First-principles data

SnGeS$_{2}$ (space group Cmc2$_{1}$) | DFT (LDA) (remark: without LO-TO splitting) | highest-frequency Γ mode without LO–TO splitting 301 cm^-1
Zr$_{2}$LaKO$_{6}$ (space group P4/mmm) | DFT (PBEsol) (remark: without LO-TO splitting) | highest-frequency Γ mode without LO–TO splitting 756 cm^-1
B20 cobalt monosilicide, biaxial ε$_{∥}$ = +0.8%, (111) plane | PET-OMat-S+D3(BJ) (machine-learned potential) (remark: without LO-TO splitting) | highest-frequency Γ mode without LO–TO splitting 449 cm^-1; vs observed: unstrained CoSi (P213): highest zone-centre phonon = 420 cm⁻¹ (single crystal, infrared reflectivity)
AgCl (space group P63mc) | PBE+D3 (remark: doubtful: it relaxed to a cell whose proportions differ from the given one's by over 8%; without LO-TO splitting) | highest-frequency Γ mode without LO–TO splitting 180 cm^-1; vs observed: AgCl (Fm-3m): highest zone-centre phonon = 105 cm⁻¹ (290 K, far-infrared reflection)
ScCl3 (space group R-3) | PBE+D3(BJ) (remark: without LO-TO splitting) | highest-frequency Γ mode without LO–TO splitting 350 cm^-1
cubic LAO (space group Pm-3m), biaxial ε$_{∥}$ = +2%, (001) plane | PET-MAD-S 1.6 (machine-learned potential) (remark: without LO-TO splitting) | highest-frequency Γ mode without LO–TO splitting 692 cm^-1
rock-salt YSb (space group Fm-3m), on the lattice of YBi | DFT (PBE) (remark: without LO-TO splitting) | highest-frequency Γ mode without LO–TO splitting 138 cm^-1
HgCd$_{2}$S$_{3}$ (space group I-4m2), +2% (001) biaxial strain, out-of-plane dimension fixed | PET-OMat-S+D3(BJ) (machine-learned potential) (remark: without LO-TO splitting) | highest-frequency Γ mode without LO–TO splitting 261 cm^-1